Crystal & Space group & Case & Theory & Remark & Result & lab value \\
\hline
SbSeI & Pnma, #62 & neutral I$_{\mathrm{i}}$ defect, 24-site supercell, all Δμ = 0 relative to the elemental phases & r2SCAN+D3(BJ) & - & ΔE$_{f}$ 2.33 eV & - \\
tetragonal BaNi$_{2}$As$_{2}$ (100) & - & 6.1 Å slab & PET-OMat-S (machine-learned potential) & - & surface formation energy 0.64 J/m2 & - \\
TiNbRu$_{2}$ & P4/mmm, #123 & - & LDA & - & electronic density of states near the Fermi level (within about 0.4 eV) 0.830 states/eV per atom & - \\
cubic BAs & F$\bar{4}$3m, #216 & - & r2SCAN & - & cell parameter a 4.784 Å; mass per unit volume 5.201 g/cm^3; mean distance to the closest neighbouring atom 2.071 Å; minimum interatomic distance 2.071 Å & a = 4.777 Å (cubic, 298 K), density 5.22 g/cm³ (zincblende, 300 K) \\
ordered Ge$_{0.9}$Sn$_{0.05}$Si$_{0.05}$ & Cm, #8 & - & PET-OMat-S (machine-learned potential) & - & G$_{H}$ 40.16 GPa; polycrystalline Young's modulus (Hill) 96.96 GPa; highest Γ-point phonon frequency of the simulation cell 365.6 1/cm; mixing energy relative to Ge$_{9}$Si and Ge$_{9}$Sn in the R3m structure -0.423 meV/atom; Poisson's ratio (Hill) 0.207; empirical-model Hv 6.065 GPa & - \\
Ga$_{2}$Al$_{4}$P$_{3}$Sb$_{3}$ & Pm, #6 & - & PW91 & - & m$_{e}$* 0.16 m_e & - \\
O3-NaCoO$_{2}$ & - & - & PBE & - & cell parameter a 2.928 Å; c 15.60 Å & a = 2.888, c = 15.599 Å (rhombohedral layered, 300 K, hexagonal setting, powder XRD) \\
ZrTi$_{2}$N$_{3}$ & C2/m, #12 & - & r2SCAN & - & ΔH$_{f}$ -1.93 eV/atom & - \\
InAl3P2As2 & Pm & S substituting for P (next to 3 Al and 1 In), under +2.4% of biaxial strain in the (001) plane ({0001} on the underlying hexagonal axes), 1 in 8 & PBE & - & substitutional energy 0.33 eV & - \\
TaWMoSi$_{6}$ & Fmm2, #42 & neutral V$_{\mathrm{Si}}$ defect (next to 3 Mo, 5 Si, 1 Ta and 1 W), 27-atom supercell & BLYP & doubtful: the average over energy may be far from the value at the Fermi level itself, and can even change the other way & electronic density of states near the Fermi level (within about 0.4 eV) 0.360 states/eV per atom & - \\
Fe3CoB2 & Fmm2 & - & LDA & - & magnetic moment 0.86 μB per atom & - \\
Mn$_{3}$Ir & - & (0001) slab, ~8 Å thick, outermost Mn replaced by Mg & PBE & - & electron work function 4.10 eV & - \\
Hf2ZrSe6 & - & sheet & PBE & - & valence band maximum below the vacuum level 5.48 eV & - \\
CuInSnGeO$_{6}$ & R3, #146 & - & r2SCAN & - & average volume per atom 11.5 Å³ per atom & - \\
GeSb$_{2}$Se$_{4}$ & R3m, #160 & - & LDA & doubtful: the gap is so narrow that the bands may be inverted & hole effective mass m$_{h}$* harmonically averaged over directions 0.183 m_e & - \\
InGa5Se4S2 & Cm & sheet, 1 layer & LDA & doubtful & valence band maximum below the vacuum level 6.11 eV & - \\
wurtzite CdSe (10$\bar{1}$0) & - & 14.9 Å slab & PBEsol+D3(BJ) & - & valence band maximum below the vacuum level 5.68 eV & CdSe (wurtzite, P63mc): ionisation energy 6.62 eV (photothreshold) \\
TiB & Pnma & - & SevenNet-l3i5 (machine-learned potential) & - & average volume per atom 10.7 Å³ per atom & volume 10.67 Å³/atom (diffraction) \\
K$_{2}$NaAu$_{3}$Sb$_{2}$ & R$\bar{3}$m, #166 & - & PBEsol & doubtful & hole effective mass m$_{h}$* harmonically averaged over directions 0.352 m_e & - \\
ordered Sn$_{0.5}$Ge$_{0.25}$Si$_{0.25}$ & P3m1, #156 & In$_{\mathrm{Sn}}$ defect (next to 4 Ge), 1 in every 16 substituted & r2SCAN & - & electronic density of states near the Fermi level (within about 0.4 eV) 0.113 states/eV per atom & - \\
HfTe$_{2}$ & - & neutral V$_{\mathrm{Hf}}$ defect in a sheet, 36-atom supercell & LDA & - & electron work function 5.40 eV & - \\
ordered Si$_{0.5}$Sn$_{0.5}$ & R$\bar{3}$m, #166 & Ga$_{\mathrm{Si}}$ defect, 1 in every 14 substituted & PBEsol & - & electronic density of states near the Fermi level (within about 0.4 eV) 0.211 states/eV per atom & - \\
Be$_{6}$TeSe$_{5}$ & Cm, #8 & - & PET-OMat-S (machine-learned potential) & - & aggregate shear-wave velocity V$_{S}$ 3.392 km/s; Debye temperature derived from elastic moduli 424.1 K & - \\
ordered TiSi$_{0.875}$Ge$_{0.125}$ & C2/m, #12 & - & PBEsol & - & cell parameter a 8.407 Å; unit-cell edge length b 7.218 Å; c 7.570 Å & - \\
Si$_{2}$CGe & Cm, #8 & neutral V$_{\mathrm{Si}}$ defect (site 1 of 6), 36-atom supercell & PBEsol & doubtful: the result may have an error that comes from the set-up or the analysis & average outward breathing displacement of the defect's nearest neighbours 0.158 Å & - \\
TaMoN$_{2}$ & P$\bar{3}$m1, #164 & S$_{\mathrm{N}}$ defect, 1 in every 18 substituted & LDA & doubtful: it includes the strain energy of another functional's geometry & substitutional energy 2.62 eV & - \\
TaNb2VO10 & P-4 & neutral V-on-Nb antisite, 28-atom cell, from the pure elements & PBE & doubtful: it includes the strain energy of another functional's geometry & ΔE$_{f}$ 1.58 eV & - \\
ordered Sb$_{2}$Se$_{1.5}$Te$_{1.5}$ & C2/m, #12 & - & MACE-MPA-0 (machine-learned potential) & - & average volume per atom 31.9 Å³ per atom & - \\
TiNi5 & F-43m & neutral Ni vacancy (6-fold site), 24-atom cell & WC & doubtful & electronic density of states near the Fermi level (within about 0.4 eV) 1.157 states/eV per atom & - \\
Ge6Si & C2/m & (100) surface, 16.3 Å film, hydrogen-capped & PBEsol & - & valence band maximum below the vacuum level 4.43 eV & - \\
Bi2InSbTe6 & Cm & - & PBE+D3(BJ) & - & ΔH$_{f}$ -0.20 eV/atom & - \\
ordered Ge$_{0.5}$Si$_{0.5}$O$_{2}$ & P2$_{1}$/c, #14 & Sb$_{\mathrm{Si}}$ defect, with 16.7% antimony & PBE & - & cell parameter a 5.279 Å; unit-cell edge length b 4.433 Å; c 5.277 Å; mean dopant–neighbour distance over the 6 closest atoms 2.041 Å; atomic volume change ΔΩ/Ω$_{0}$ 5.791 % & - \\